Within HSE06, KAuC2N2 (R-3) is found to have a theoretical E_gap of 3.57 eV. Experiment gives SnNi3 (P63/mmc) a band gap of 0 eV (metallic, no gap). SnNi3 (P63/mmc) was studied in PBE, where its theoretical E_gap equals 0.00 eV. Measurements on Al2CdS4 (I-4) find a band gap of 4.2 eV (tetragonal, approximate). defect chalcopyrite Al2CdS4 (I-4) was studied in DD-r2SCANH with spin-orbit coupling, where its theoretical E_gap equals 4.73 eV. NaRbO (P4/nmm) was studied in HSE06, where its theoretical E_gap equals 3.61 eV.